1. TiCr5Ga2 (P-4m2), -1.5% uniaxial strain along [100]: LDA DOS near E<sub>F</sub> (about ±0.2 eV) 0.708 states/eV per atom
2. Ga<sub>2</sub>GeTe<sub>4</sub> (I-4m2, #119): r²SCAN DOS near E<sub>F</sub> (about ±0.2 eV) 0.560 states/eV per atom
3. TiSi2-type TiGe<sub>2</sub>: HISS+SOC DOS near E<sub>F</sub> (about ±0.2 eV) 0.248 states/eV per atom
4. PrAgAl3 (I4mm, tetragonal): PBEsol+SOC DOS near E<sub>F</sub> (about ±0.2 eV) 1.789 states/eV per atom, largest local magnetic moment (spin contribution) 1.939 Bohr magnetons, magnitude of the largest atomic orbital magnetic moment 1.574 Bohr magnetons
5. MgCu<sub>2</sub>La<sub>2</sub> (Immm, #71), fixed La<sub>2</sub>Cu<sub>2</sub>Zn cell: r²SCAN DOS near E<sub>F</sub> (about ±0.2 eV) 0.790 states/eV per atom
6. AlMn (P4/mmm, #123): PBEsol DOS near E<sub>F</sub> (about ±0.2 eV) 0.539 states/eV per atom, Fermi velocity averaged over the Fermi surface 4.686 10⁵ m/s, spin polarization around the Fermi energy -39.31 %, largest local magnetic moment (spin contribution) 2.269 Bohr magnetons; vs observed: AlMn (τ, P4/mmm): ordered moment = 1.94 μB (for Mn)
7. InRuNbSc (P4mm, #99), under uniaxial strain of +0.8% in the [100] direction: mTASK DOS near E<sub>F</sub> (about ±0.2 eV) 0.683 states/eV per atom, Fermi velocity averaged over the Fermi surface 2.698 10⁵ m/s
8. CrNi<sub>2</sub>Se<sub>4</sub> (P-42m, #111): LDA DOS near E<sub>F</sub> (about ±0.2 eV) 1.074 states/eV per atom
9. GaRhZr (P-6m2, #187): PBEsol DOS near E<sub>F</sub> (about ±0.2 eV) 0.751 states/eV per atom, Fermi velocity averaged over the Fermi surface 4.418 10⁵ m/s, Voigt–Reuss–Hill shear modulus 49.37 GPa, Hill Young's modulus E<sub>H</sub> 134.4 GPa, total-energy difference E − E_P-62m 94.86 meV/atom, Poisson's ratio (Voigt–Reuss–Hill average) 0.361
10. Mn<sub>6</sub>PdFe<sub>2</sub> (C2/m, #12), +1.6% isotropic strain within the (001) plane: TM (remark: not the ground state; doubtful) DOS near E<sub>F</sub> (about ±0.2 eV) 1.075 states/eV per atom, spin polarization around the Fermi energy 7.85 %, largest local magnetic moment (spin contribution) 2.330 Bohr magnetons
11. Zr4PtCu (I422), +1% biaxial strain in the (100) plane: r²SCAN DOS near E<sub>F</sub> (about ±0.2 eV) 0.978 states/eV per atom, strain-induced change in total energy 1.429 meV/atom, mean in-plane stress σ<sub>∥</sub> (positive = tensile) 1.244 GPa
12. hcp Fe (P6<sub>3</sub>/mmc, #194): PBEsol DOS near E<sub>F</sub> (about ±0.2 eV) 1.186 states/eV per atom, Fermi velocity averaged over the Fermi surface 3.676 10⁵ m/s, Voigt–Reuss–Hill shear modulus 203.2 GPa, Hill Young's modulus E<sub>H</sub> 504.5 GPa, C<sub>11</sub> 599.6 GPa, C<sub>12</sub> 196.1 GPa; vs observed: Fe (Im-3m): Young's modulus = 210 GPa (welded); Fe (α, Im-3m): shear modulus = 82 GPa (293 K)
13. GaNbF<sub>3</sub> (Pm-3m, #221): PBEsol DOS near E<sub>F</sub> (about ±0.2 eV) 1.161 states/eV per atom
14. Y4Hf3 (I4/mmm), +3% biaxial strain in the (001) plane, other dimensions held: PBEsol (remark: doubtful: the average over energy may be far from the value at the Fermi level itself, and can even change the other way) DOS near E<sub>F</sub> (about ±0.2 eV) 1.704 states/eV per atom
15. GaIn<sub>2</sub>Mg<sub>3</sub>Ba<sub>3</sub> (P-62m, #189): SOGGA (remark: doubtful) DOS near E<sub>F</sub> (about ±0.2 eV) 0.859 states/eV per atom
16. LaAuAg (I4mm): vdW-DF DOS near E<sub>F</sub> (about ±0.2 eV) 0.598 states/eV per atom, Fermi velocity averaged over the Fermi surface 5.596 10⁵ m/s
17. AlCu<sub>3</sub>Ni<sub>3</sub>Ag (R3m, #160): PBEsol DOS near E<sub>F</sub> (about ±0.2 eV) 0.558 states/eV per atom
18. GaAl<sub>2</sub>N<sub>2</sub>As (I4mm, #107): r²SCAN DOS near E<sub>F</sub> (about ±0.2 eV) 0.183 states/eV per atom
19. Nb<sub>2</sub>PtS<sub>6</sub> (C2/m, #12), +2.4% isotropic strain within the (001) plane: GAM DOS near E<sub>F</sub> (about ±0.2 eV) 0.131 states/eV per atom
20. Pu<sub>4</sub>SeS<sub>3</sub> (Pm-3m, #221): PBEsol+SOC DOS near E<sub>F</sub> (about ±0.2 eV) 3.011 states/eV per atom, largest local magnetic moment (spin contribution) 4.751 Bohr magnetons, magnitude of the largest atomic orbital magnetic moment 2.112 Bohr magnetons
21. Ni<sub>3</sub>FeB<sub>4</sub> (Pmm2, #25): r²SCAN DOS near E<sub>F</sub> (about ±0.2 eV) 0.272 states/eV per atom, spin polarization around the Fermi energy -1.71 %, largest local magnetic moment (spin contribution) 1.621 Bohr magnetons
22. ScAsRu<sub>2</sub>O<sub>6</sub> (C2/m, #12): r²SCAN DOS near E<sub>F</sub> (about ±0.2 eV) 0.606 states/eV per atom
23. KRuO3 (Pm-3m): SG4 DOS near E<sub>F</sub> (about ±0.2 eV) 0.754 states/eV per atom, Voigt–Reuss–Hill shear modulus 102.5 GPa, Hill Young's modulus E<sub>H</sub> 259.4 GPa, C<sub>11</sub> 330.0 GPa, C<sub>12</sub> 111.1 GPa, C<sub>44</sub> 98.13 GPa
24. FeScO<sub>3</sub> (R-3c, #167): SOGGA DOS near E<sub>F</sub> (about ±0.2 eV) 0.528 states/eV per atom, spin polarization around the Fermi energy -98.11 %, largest local magnetic moment (spin contribution) 0.875 Bohr magnetons; vs observed: FeScO3 (R3c): ordered moment = 3.71 μB (for Fe, 5 K, neutron powder diffraction)